First-principles data

V3Te (space group Pm-3m, No. 221) by PBEsol → average volume per atom 14.6 A^3/atom
InSn (space group P4/mmm) by r²SCAN+SOC → average volume per atom 26.9 A^3/atom
LiKHgTe (space group F-43m) by mBJ → electron effective mass 0.36 m_e
Pb5SSe2Te2 (space group R3m) by PET-OMAD-S (machine-learned potential) → incompressibility 46 GPa
Cd4ZnS4Se (space group R3m) by PBEsol → C13 43.49 GPa, C33 102.2 GPa, C44 16.39 GPa, VRH Poisson's ratio 0.360, aggregate compressional wave velocity V_P 4.203 km s⁻¹, aggregate shear-wave velocity V_S 1.968 km s⁻¹
yttrium sulfide fluoride (space group P6_3mc, No. 186) by DSH → computed direct gap E_g,dir 5.511 eV
Ag2ZnSiS4 (space group I-4) by HISS → lowest zone-centre optic mode frequency (negative when imaginary) 41.95 cm-1
LaInSeS (space group Pm) by r²SCAN+D3(BJ) → formation energy per atom -1.66 eV atom⁻¹
wurtzite boron nitride by optB88-vdW → lowest zone-centre optic mode frequency (negative when imaginary) 471.8 cm-1
BaCuZnGa (space group R3m, No. 160) by PBEsol → formation energy per atom -0.24 eV atom⁻¹
Li3Hg2In3Te8 (space group P-4, No. 81) by r²SCAN → lowest zone-centre optic mode frequency (negative when imaginary) 19.47 cm-1
NiSbSe (space group Pmn2_1, No. 31) by r²SCAN-L → DOS within ~0.2 eV of E_F 0.589 states/eV per atom
Al3PNSb (space group P3m1, No. 156) by r²SCAN → formation energy per atom -0.37 eV atom⁻¹
NbWO5 (space group Amm2), on the lattice of RuWO5 by HISS+SOC → computed E_gap 0.00 eV
HfTi2AlB (space group P4/mmm, No. 123) by r²SCAN+SOC → formation energy per atom -0.43 eV atom⁻¹
aluminum nitride (space group F-43m, No. 216), uniaxial strain ∥ [110]: -3% by optB88-vdW → average volume per atom 10.4 A^3/atom; vs measured: unstrained AlN (P63mc): volume = 10.43 Å³/atom (diffraction)